[PBE] SnWO5 (space group I4mm, No. 107): average volume per atom = 19 Å^3/atom
[GFN1-xTB (tight binding)] SnSi3 (space group P-3m1, No. 164): average volume per atom = 24 Å^3/atom
[PBE+D3(BJ)] Sn4S7Se (space group Pm, No. 6): average volume per atom = 23 Å^3/atom
[PET-OMat-S (machine-learned potential)] HgCdSeTe (space group Pmm2, No. 25): average volume per atom = 33 Å^3/atom
[SevenNet-0 (machine-learned potential)] LaScSi2O7 (space group C2), at 8 GPa: average volume per atom = 12 Å^3/atom
[PBE] HfZrTi2N4 (space group Cmmm, No. 65), +1.5% biaxial strain in the (001) plane: average volume per atom = 11 Å^3/atom
[PBEsol] Sn6PAs3 (space group R-3m, No. 166): average volume per atom = 29 Å^3/atom
[PBE] RuBiO3 (space group Pm-3m, No. 221): average volume per atom = 13 Å^3/atom
[LDA] C (space group Fd-3m, No. 227), +3% biaxial strain in the (001) plane: average volume per atom = 6 Å^3/atom [measured: unstrained C (Fd-3m): volume 5.67 Å³/atom (293 K, diffraction)]
[r2SCAN+D3(BJ)] GaAl4Sb5 (space group R3m): average volume per atom = 29 Å^3/atom
[PBEsol] TaWN2 (space group P3m1): average volume per atom = 12 Å^3/atom
[LDA] CuInSi (space group I4mm, No. 107): average volume per atom = 16 Å^3/atom
[PBE] Cs2KSbI6 (space group Fm-3m, No. 225): average volume per atom = 53 Å^3/atom
[PBE] ZnGa2 (space group P4/mmm, No. 123): average volume per atom = 18 Å^3/atom
[PBE+SOC] ZnO: average volume per atom = 12 Å^3/atom [measured: volume 11.90 Å³/atom (293 K, diffraction)]
[r2SCAN] ZrCu (space group P4/nmm): average volume per atom = 17 Å^3/atom